At the DFT-PBE level, TiRuIrAl [P4mm] (+1% uniaxial strain along [110]) shows an atomic volume of 14.3 A^3/atom.
According to vdW-DF2, orthorhombic Hf$_2$NS [Pmm2, no. 25] has a heat of formation of -1.41 eV/atom.
According to PET-OMat-S (machine-learned potential), orthorhombic TaVO$_5$ [Pmn2$_1$, no. 31] has an atomic volume of 13.4 A^3/atom. In experiments on TaVO5 (Pnma), the volume is 16.19 Å³/atom (diffraction).
At the AM05 level, monoclinic Ag$_2$Cu$_3$NiSn$_2$ [Pm, no. 6] (remark: doubtful: it includes the strain energy of another functional's geometry) shows a heat of formation of 0.05 eV/atom.
At the DFT-PBE level, rhombohedral Li$_2$Si [R$\bar{3}$m, no. 166] shows an atomic volume of 17.0 A^3/atom.
At the DFT-PBE level, tetragonal IrMn [P4/mmm, no. 123] (+3% uniaxial strain along [110]) (remark: doubtful) shows a net magnetization of 0.59 μB/atom.
According to MACE-MPA-0 (machine-learned potential), cubic ordered AlSb$_{0.75}$P$_{0.25}$ [P$\bar{4}$3m, no. 215] (+2% uniaxial strain along [111]) has an atomic volume of 27.5 A^3/atom.
According to revPBE, cubic SrRh$_2$ [Fd$\bar{3}$m, no. 227] has a heat of formation of -0.23 eV/atom.
At the DFT-r2SCAN level, tetragonal Fe$_2$IrPd [P4/mmm, no. 123] (+0.8% biaxial strain in the (001) plane) shows a max. atomic spin moment m$_s$ of 3.275 μ_B.
At the DFT-PBE level, monoclinic Cd$_2$CuGeO$_4$ [Cm, no. 8] shows a first-shell ⟨d⟩ at the Cd site of 2.521 Å.
At the DFT-PBE level, tetragonal BeFeNi$_2$ [P4/mmm, no. 123] (+2.25% biaxial strain in the (001) plane) shows an atomic volume of 10.3 A^3/atom.
At the HSE06@PBE level, orthorhombic zirconium silicate [P2$_1$2$_1$2, no. 18] shows a theoretical energy band gap of 5.08 eV. Experimentally, ZrSiO4 (body-centred tetragonal, I41/amd) has a band gap of 6.5 eV (approximate experimental value).